Q: What does r2SCAN give for YAu2Si2 in I4/mmm?
A: The shear modulus is 48.8 GPa and the Young's modulus is 130 GPa.

Task: estimate the r2SCAN result for Na5AuAs2 in R-3m.
Answer: density 4.12 g/cm³, energy above competing phases -1 meV/atom and cohesive energy 2.39 eV/atom

Task: estimate the r2SCANh result for GaTaO4 in C2/m.
Answer: formation energy -2.7 eV/atom

Q: What does r2SCAN+rVV10 give for Sc3PS2Br2 in Immm?
A: The density is 3.46 g/cm³, the energy above competing phases is 25 meV/atom and the cohesive energy is 5.15 eV/atom.

Task: estimate the r2SCAN result for NaFeCuAs2 in I-4m2.
Answer: largest atomic moment 2.85 μB, magnetisation 0.00 T, size of the spin polarisation at Fermi level 0.0 % and lead of parallel spins over the best other order -193.2 meV per magnetic atom

Q: What does r2SCAN give for Nb3MoBe2B2 in Pmm2?
A: The net magnetic moment is 0.0 μB/atom.

Q: What does PBE give for CaF2-type PtGa2?
A: The bulk modulus is 109 GPa.

Task: estimate the r2SCAN result for NaNbO2 in P-6m2.
Answer: computed least direct gap 1.98 eV

Task: estimate the PBEsol result for GaMo2O6 in P42/mnm.
Answer: formation energy -2.0 eV/atom

Task: estimate the r2SCAN result for Ba2CeZrO6 in C2/m.
Answer: computed band gap 2.6 eV

Q: What does r2SCAN+rVV10 give for Sb2O3 in Cmc21 (spin polarization neglected)?
A: The computed least direct gap is 3.18 eV.
In the lab, Sb2O3 (Pccn) shows an optical gap of 3.32 eV (taking the transition as direct, at an unstated temperature, by diffuse reflectance, on a powder).

Task: estimate the r2SCANh result for BeScAlS4 in Pnma.
Answer: volume 18 Å³/atom